Computed values

When Ca2RuH6 (Fm-3m) is calculated with GGA-PBEsol, the computed band gap is 2.4 eV.
When Ga2AlP2As (I-4m2) ((001) biaxial strain, ε = -1.5%) is calculated with GFN1-xTB (tight binding), the volume is 22 Å³ per atom.
We ran PET-OMat-S (machine-learned potential) on TiIrAs (P-62m) and found that its elastic constant C44 is 51.63 GPa, its Poisson's ratio (Hill average) is 0.355, its longitudinal speed of sound in a polycrystal is 4.851 km/s, its transverse speed of sound in a polycrystal is 2.301 km/s and its elastic Debye temperature is 308.7 K.
When CdPbSnS3 (Pmn21) is calculated with LDA (remark: doubtful: it includes the strain energy of another functional's geometry), the energy of mixing from Pb2SnS3 and Cd2SnS3 in the Pmmn structure is 7.099 meV/atom.
We ran GGA-PBEsol on Zn3SnS4 (I-42m) and found that its volume is 22 Å³ per atom.
When t-zirconium dioxide (shear strain of +4.5% between the [100] and [001] directions) is calculated with GGA-PBEsol (remark: without LO-TO splitting), the highest zone-center phonon frequency is 643 cm⁻¹. Measurements on unstrained ZrO2 (tetragonal, P42/nmc) find a highest zone-centre phonon of 648 cm⁻¹ (powder, Raman spectroscopy).
When CdHgS2 (Pmc21) is calculated with r²SCAN, the density is 6.087 g/cm³, the mean distance to the nearest neighbour is 2.549 Å, the lattice constant a is 4.183 Å, the lattice constant b is 7.226 Å, the lattice constant c is 6.809 Å and the mean distance from the Cd site to its 4 nearest neighbours is 2.545 Å.
When SrPdO3 (P63mc) is calculated with r²SCAN, the static dielectric constant is 15.
We ran SevenNet-0 (machine-learned potential) on Li3AgSn2O6 (P21) and found that its formation energy is -1.5 eV per atom.
When Na4RaP2 (R-3m) (uniaxial [1-100] strain of -2%) is calculated with GGA-PBEsol, the energy relative to the unstrained cell is 1.916 meV/atom and the uniaxial stress, positive in tension is -1.192 GPa.
When CaScCu2Ga2 (P-3m1) is calculated with vdW-DF3-opt2, the density of states within about 0.2 eV of the Fermi level is 0.477 states/eV per atom.
We ran WC on Nb2VRh (P4/mmm) and found that its density of states within about 0.2 eV of the Fermi level is 0.898 states/eV per atom and its mean Fermi velocity is 2.920 10⁵ m/s.
When MoPt2 (Immm) ((100) biaxial strain, ε = +1.6%) is calculated with GGA-PBEsol, the lowest optical phonon at the zone centre (negative if imaginary) is 104.1 cm⁻¹.
We ran PET-OMat-S (machine-learned potential) on InGa3Al2Sb6 (P3m1) and found that its elastic constant C44 is 21.19 GPa, its Poisson's ratio (Hill average) is 0.257, its Vickers hardness (empirical estimate) is 3.700 GPa, its longitudinal speed of sound in a polycrystal is 3.902 km/s, its transverse speed of sound in a polycrystal is 2.232 km/s and its elastic Debye temperature is 234.6 K.
When fergusonite LuNbO4 (C2/c) is calculated with r²SCAN, the computed band gap is 4.1 eV.
When Hf7ZrAl4 (Cm) is calculated with AM05, the computed band gap is 0.0 eV.
When zinc-blende ZnSe (at a pressure of 0.5 GPa) is calculated with optB88-vdW (remark: without LO-TO splitting), the highest zone-center phonon frequency is 198 cm⁻¹. As measured, ZnSe (zinc blende, F-43m) at ambient pressure has a highest zone-centre phonon of 205 cm⁻¹ (powder, 300 K, Raman scattering).
We ran r²SCAN on InGaAl2N4 (I-4) and found that its computed smallest direct gap is 2.572 eV.
We ran OFR2 on WMoPt2 (P4/mmm) and found that its density of states within about 0.2 eV of the Fermi level is 0.796 states/eV per atom, its mean Fermi velocity is 3.233 10⁵ m/s and its energy relative to the Pmm2 structure is 68.83 meV/atom.
We ran r²SCAN on GaAlAsSb (P3m1) and found that its mean electron effective mass is 0.15 electron masses.
We ran WC on PtAl4 (R-3m) and found that its density of states within about 0.2 eV of the Fermi level is 0.389 states/eV per atom.
When 3R-niobium disulphide (R3m) is calculated with vdW-DF3-opt2, the volume is 19 Å³ per atom.
We ran GGA-PBEsol on BaWN3 (C2/m) and found that its volume is 17 Å³ per atom.
We ran r2SCAN+D3(BJ) on HfTiSe4 (P2/m) ((100) in-plane biaxial strain of +2%, no out-of-plane cell relaxation) (remark: without LO-TO splitting) and found that its highest zone-center phonon frequency is 263 cm⁻¹.